Benchmark for CePO4 (P21/c)

Bulk modulus
- calculated, GGA-PBEsol: 115 GPa
- calculated, BLYP, Reuss's bound, as under hydrostatic pressure: 94.3 GPa
- calculated, r²SCAN+U, Reuss's bound at 300 K: 111 GPa
- calculated, PBE, Reuss's bound, as under hydrostatic pressure: 99.9 GPa
- calculated, r²SCAN+rVV10: 125 GPa
- calculated, RPBE: 85.5 GPa
- calculated, revPBE: 90.3 GPa
- calculated, DFT-LDA: 128 GPa
- calculated, PBE0: 115 GPa
- calculated, GGA-PBE: 103 GPa
- calculated, B3LYP: 109 GPa
- calculated, HSE06 hybrid DFT: 114 GPa
- calculated, RPBE, Reuss's bound, as under hydrostatic pressure: 79.4 GPa
- calculated, PET-OMat, Reuss's bound at 300 K, on a structure that the potential relaxed and DFT didn't: 93.5 GPa
- experiment: 121 GPa (polycrystal)

Shear modulus
- calculated, r²SCANh: 56.6 GPa
- calculated, BLYP: 44.9 GPa
- calculated, RPBE: 39.3 GPa
- calculated, HSE06 hybrid DFT: 53.7 GPa
- calculated, GGA-PBE: 47.5 GPa
- calculated, HSE06+D3: 58.9 GPa
- calculated, HSEsol: 58.6 GPa
- calculated, r²SCAN0: 58.8 GPa
- calculated, B3LYP: 51.2 GPa
- calculated, r²SCAN+U: 55.3 GPa
- calculated, PBE0: 54.3 GPa
- calculated, revPBE+D3: 51.3 GPa
- calculated, DFT-LDA: 56.6 GPa
- calculated, GGA-PBEsol: 53.3 GPa
- experiment: 58 GPa (polycrystal)